formula	symmetry	case	theory	remark	result	lab value
rhombohedral BeZnSTe	R3m, rhombohedral	-	r2SCAN	-	theoretical Eg 1.34 eV	-
tetragonal TiCu₂Al₂	I4/mmm, tetragonal	-	MACE-MPA-0 (machine-learned potential)	without LO-TO splitting	highest phonon wavenumber at q = 0 (without LO–TO splitting) 302 cm-1	-
tetragonal ZrTiGe₂Sb₂	P4mm, tetragonal	-	r2SCAN	-	room-temperature resistivity 26.2 μΩ·cm	-
rhombohedral BaLa₂Fe	R3m, rhombohedral	-	rev-vdW-DF2	doubtful: it includes the strain energy of another functional's geometry	formation energy from the elements 0.13 eV per atom	-
monoclinic Al₃PAsSb	Cm, monoclinic	-	LDA	-	directionally averaged hole effective mass (harmonic mean) 0.242 m_e	-
monoclinic ScSeF	C2/m, monoclinic	-	SevenNet-l3i5+D3(BJ) (machine-learned potential)	-	lowest zone-center optical phonon frequency (negative if imaginary) 73.98 cm-1	-
tetragonal zircon BiVO4	I41/amd	-	LDA	-	volume 13.7 Å^3/atom	volume 14.63 Å³/atom (diffraction)
orthorhombic La₂Ag₂ZnHgGa₄	C222, orthorhombic	-	MACE-MPA-0 (machine-learned potential)	-	volume 21.6 Å^3/atom	-
tetragonal RbLiCdS₂	I-4m2, tetragonal	-	HSE06	-	formation energy from the elements -1.14 eV per atom	-
orthorhombic Cs₂MgBrClI₂	Immm, orthorhombic	-	r2SCAN+D4	-	electron effective mass m* 0.41 m_e	-
orthorhombic MgCdZnS₃	Imm2, orthorhombic	-	PET-MAD-S 1.6 (machine-learned potential)	without LO-TO splitting	highest phonon wavenumber at q = 0 (without LO–TO splitting) 372 cm-1	-
tetragonal ScInAl₂N₄	P-4m2, tetragonal	-	rSCAN	-	electron effective mass m* 0.29 m_e	-
tetragonal Mo₂Cu	I4/mmm, tetragonal	-	r2SCAN-L	-	theoretical Eg 0.00 eV	-
wolframite InTaO4	P2/c	+6.75% shear strain between [100] and [010]	HSE06	-	theoretical minimum direct energy gap 5.462 eV	-
tetragonal ordered Ir₃Si₀.₅Ge₀.₅	I-42m, tetragonal	+2.25% [001] uniaxial strain, lateral dimensions fixed	PET-MAD-S 1.6 (machine-learned potential)	-	lowest zone-center optical phonon frequency (negative if imaginary) 37.71 cm-1	-
vacancy-ordered double perovskite Cs₂TiBr₆	-	-	SCAN	-	theoretical Eg 1.84 eV	optical gap 1.81 eV (vacancy-ordered double perovskite, cubic, powder, optical absorption)